Simulation summary

[DFT (PBEsol)] ordered Mg0.6Zn0.4O(100) surface (C2/m, monoclinic), 4.3 Å film: surface energy = 2.61 J/m2
[vdW-DF-cx] LaYO3 (P3m1, trigonal), neutral yttrium-on-lanthanum antisite, under +2% of biaxial strain in the (0001) plane, 30-atom cell, from the pure elements (remark: doubtful: it includes the strain energy of another functional's geometry): formation energy = -0.38 eV
[HSE06 hybrid DFT] α-GeTe(11-20) surface, 10.4 Å film: calculated band gap = 0.77 eV [experiment: bulk GeTe (R3m): optical gap 0.8 eV (crystalline, approximate absorption edge, probably Burstein-shifted above the true gap)]
[DFT (PBE)] ordered Ta0.25Nb0.75As0.25P0.75(010) surface (Cm, monoclinic), 8.4 Å film: work function = 4.61 eV
[DFT (PBEsol)] Nb2MoN3 (P-6m2), B substituting for N (next to 3 Mo and 3 Nb), 1 in 12: lattice constant a = 2.921 Å, lattice constant c = 8.519 Å, mean distance from the doped site to its 6 nearest neighbours = 2.218 Å, change in volume per atom = 0.863 %
[PBE+D3] Be3ZnO4 (Amm2), (010) surface, 10.2 Å film (remark: doubtful: it includes the strain energy of another functional's geometry): surface energy = 3.86 J/m2
[vdW-DF-C09] Ba3GaN3 (P63/m), (0001) surface, 5.7 Å film: ionization potential = 2.20 eV
[DFT-LDA] GaAlO3 (R32): formation energy = -2.78 eV/atom
[DFT (PBE)] ordered In0.4Ga0.2Al0.4P(11-20) surface (R3m, rhombohedral), 4.0 Å film: ionization potential = 5.59 eV
[DFT (PBE)] RbLaO2 (R-3m): lattice constant a = 3.756 Å, lattice constant c = 19.80 Å [experiment: a = 3.739, c = 19.64 Å (diffraction)]
[HSE06@PBE] HfGeO4(010) surface (Cmmm, orthorhombic), 13.4 Å film: calculated band gap = 3.03 eV
[DFT-LDA] InAl2Sb3(11-20) surface (P3m1, trigonal), 9.0 Å film: ionization potential = 4.85 eV